Simulation summary

formula & space group & system & method & remark & result & experiment \\
\hline
B20 osmium monosilicide(001) & - & 7.1 Å film & HSEsol & doubtful: the step to a band edge, which was taken from another method's bands, may not hold here & ionization potential (IP) 5.2 eV & - \\
β-silicon nitride(0001) & - & 7.3 Å film & vdW-DF-cx & - & ionization potential (IP) 5.7 eV & - \\
zinc-blende Sn$_{0.5}$Ge$_{0.5}$(110) & - & 11.0 Å film, hydrogen-capped & r²SCAN & - & ionization potential (IP) 4.6 eV & - \\
VNbO$_{5}$(100) & Pmn2$_{1}$ & 3.7 Å film & LAK & - & ionization potential (IP) 7.4 eV & - \\
GaS & R3m & sheet, 3 layers & PBE+D3(BJ) & - & electron affinity (EA) 3.9 eV & - \\
NiPtSi$_{2}$(010) & Pmn2$_{1}$ & 16.2 Å film & r²SCAN & - & E$_{vac}$ − E$_{F}$ 5.0 eV & - \\
Cu3Au-type AuAg$_{3}$(111) & - & 9.6 Å film & GGA-PBE & - & surface energy per unit area 0.8 J/m2 & - \\
Ga4Al2As5P & P1 & - & PBEsol+D3 & - & calculated bandgap 1.1 eV & - \\
zinc-blende boron phosphide(110) & - & 9.6 Å film & PBE+D3(BJ) & - & calculated bandgap 0.5 eV & bulk BP (F-43m): band gap = 2.1 eV \\
chalcostibite CuSbS2 & Pnma & (010) surface, 5.7 Å film & PBE+D3 & doubtful: it includes the strain energy of another functional's geometry & surface energy per unit area 0.5 J/m2 & - \\
ordered In$_{0.5}$Ga$_{0.5}$Se$_{0.5}$Te$_{0.5}$ & R3m & 2D slab, 2 layers & PBE+D3(BJ) & doubtful & ionization potential (IP) 4.8 eV & - \\
rutile VO2 & P42/mnm & (001) surface, 7.0 Å film & revPBE & doubtful: it includes the strain energy of another functional's geometry & surface energy per unit area 1.1 J/m2 & - \\
ordered Al$_{1.5}$Ga$_{0.5}$O$_{3}$ & R3 & - & PBEsol+D3(BJ) & - & calculated widest gap in the density of states around E$_{F}$ 4.468 eV; calculated gap between the highest occupied and lowest unoccupied levels 4.468 eV & Al1.5Ga0.5O3 (alloy, R-3c): band gap = 7.88 eV (film, XPS energy-loss onset) \\
WGeSi & C2/m & - & revPBE & doubtful: it includes the strain energy of another functional's geometry & formation energy -0.1 eV/atom & - \\
ordered Sn$_{0.2}$Si$_{0.8}$C & Cm & B replacing C (site 3 of 5), 1 in 15 & GGA-PBEsol & - & a-axis lattice constant 10.61 Å; lattice parameter b 3.142 Å; cell length c 7.853 Å; mean dopant-site bond length (CN = 2) 1.924 Å; change in average atomic volume 1.043 % & - \\
MoTiN$_{2}$(11-20) & P-6m2 & 4.3 Å film & GGA-PBEsol & - & electronic density of states near the Fermi level (within about 0.2 eV) 0.694 states/eV per atom & - \\
Co$_{6}$NbTi & P4/mmm & - & GGA-PBEsol & - & a-axis lattice constant 3.555 Å; cell length c 7.097 Å; ρ 9.152 g/cc; mean distance to the closest neighbouring atom 2.497 Å; mean nearest-neighbour (NN) distance of niobium for a coordination number of 12 2.526 Å & - \\
Al$_{5}$GaAs$_{5}$P & Pmm2 & - & LDA & - & formation energy -0.5 eV/atom & - \\
Ga$_{3}$As$_{2}$Bi & Cm & - & PET-MAD-S 1.6 (machine-learned potential) & - & incompressibility 54 GPa & - \\
Ti2GeSi3 & C2 & neutral Ti vacancy (next to 2 Ge and 8 Si), 36-atom cell & r²SCAN & - & electronic density of states near the Fermi level (within about 0.4 eV) 0.373 states/eV per atom & - \\
ordered Mg$_{0.2}$Cd$_{0.8}$Se$_{0.6}$Te$_{0.4}$(11-20) & R3m & 6.6 Å film & LAK & - & ionization potential (IP) 5.7 eV & - \\
Cs2PtCl6 & Fm-3m & neutral Pt vacancy, 36-atom cell, from the pure elements & r2SCAN+D3(BJ) & doubtful: it includes the strain energy of another functional's geometry & defect formation energy 5.2 eV & - \\
ScAlO$_{3}$ (scandium aluminate) & C2/m & - & GGA-PBEsol & - & average volume per atom 10 Å³/atom & ScAlO3 (Pnma): volume = 9.30 Å³/atom (283 K, diffraction) \\
CoMn$_{2}$O$_{3}$(001) & Immm & 13.4 Å film & GGA-PBEsol & - & electronic density of states near the Fermi level (within about 0.2 eV) 0.665 states/eV per atom; spin polarization near the Fermi level -13.16 %; max. atomic spin moment m$_{s}$ 3.795 μB & - \\
ordered Mg$_{0.4}$Zn$_{0.6}$S & Cm & neutral Mg-on-Zn antisite defect (site 3 of 3), 30-atom cell & GGA-PBE & - & calculated widest gap in the density of states around E$_{F}$ 2.531 eV; calculated gap between the highest occupied and lowest unoccupied levels 2.531 eV & - \\
ZnPtY(110) & I4mm & 9.9 Å film & GGA-PBEsol & - & mean distance to the closest neighbouring atom 2.713 Å; film thickness measured between the outermost atomic centers 7.747 Å; shortest interatomic distance d$_{min}$ 2.560 Å & - \\
Al$_{6}$In$_{2}$CdSr$_{3}$Sb$_{3}$ & P31m & - & PET-OMAD-S (machine-learned potential) & - & average volume per atom 27 Å³/atom & - \\
K2TaNbO6 & P4/mmm & neutral O vacancy (next to 2 Ta), 30-atom cell & GGA-PBEsol & doubtful: the moment doesn't fit the electron count, so bands are partly filled on this k-mesh & calculated widest gap in the density of states around E$_{F}$ 1.784 eV; calculated gap between the highest occupied and lowest unoccupied levels 0.000 eV & undoped KTa0.5Nb0.5O3 (alloy): band gap = 3.6 eV \\
Zr2Si & I4/mcm & (101) surface, 10.3 Å film & LDA & - & electronic density of states near the Fermi level (within about 0.2 eV) 0.802 states/eV per atom & - \\
ordered Mg$_{0.5}$Zn$_{0.5}$O & R-3m & - & HSE06@PBE & - & calculated minimum direct energy gap 4.538 eV & Mg0.5Zn0.5O (alloy, P63mc): band gap = 4.5 eV (film) \\
YAs (yttrium arsenide) & - & slab model of the (001) surface, about 12 Å thick, with Lu for the outermost Y & HSE & - & E$_{vac}$ − E$_{F}$ 4.2 eV & - \\
rock-salt HfN & Fm-3m & neutral N interstitial, 32-atom cell & optB88-vdW & - & electronic density of states near the Fermi level (within about 0.4 eV) 0.291 states/eV per atom & - \\